| Crystal | Symmetry | Case | Method | Remark | Result | lab value |
|---|---|---|---|---|---|---|
| Bi2O2Se | I4/mmm | +4.5% shear strain between [100] and [001] | DFT-PBE | - | mean NN distance 2.490 Å; distance from selenium to the closest atom in its first coordination shell 3.222 Å; first-shell Se bond distance (max.) 3.926 Å | - |
| In2Ga3AlSb6 | No. 156 | - | DFT-PBEsol | without LO-TO splitting | top zone-centre optical mode 314 cm-1 | - |
| Cd2HgS2Se | No. 44 | - | PET-OMAD-S (machine-learned potential) | - | bulk modulus B 56 GPa | - |
| NbSe2 | - | 2D sheet | AM05 | - | work function 5.6 eV | - |
| InCl | - | 2D sheet, on the lattice of InBr | WC | - | calculated bandgap energy 2.8 eV | - |
| TaAsI | P3m1 | - | DFT-PBE | - | DOS within ~0.2 eV of EF 0.682 states/eV per atom; mean Fermi velocity ⟨vF⟩ 4.111 10⁵ m/s | - |
| ordered Mg0.5Cd0.25Zn0.25O | No. 156 | at 6 GPa | DFT (LDA) | - | lowest ω_opt(Γ) (< 0 if imaginary) 48.42 cm-1 | - |
| Sc2GeSb2Te7 | No. 164 | - | vdW-DF-C09 | doubtful: the gap is so narrow that the bands may be inverted | me* 0.64 m0 | - |
| InAu7O4 | C2/m | - | DFT-HSE06 | - | calculated bandgap energy 1.3 eV | - |
| CoIn3 | No. 194 | - | SevenNet-0 (machine-learned potential) | - | V/N 24 A^3/atom | CoIn3 (P42/mnm): volume = 20.68 Å³/atom (diffraction) |
| ordered Sr0.5Ca0.5RuO3 | No. 121 | - | DFT-PBE | - | lowest ω_opt(Γ) (< 0 if imaginary) -152.4 cm-1 | - |
| LaTiSi | No. 109 | - | DFT (LDA) | - | DOS within ~0.2 eV of EF 1.499 states/eV per atom | - |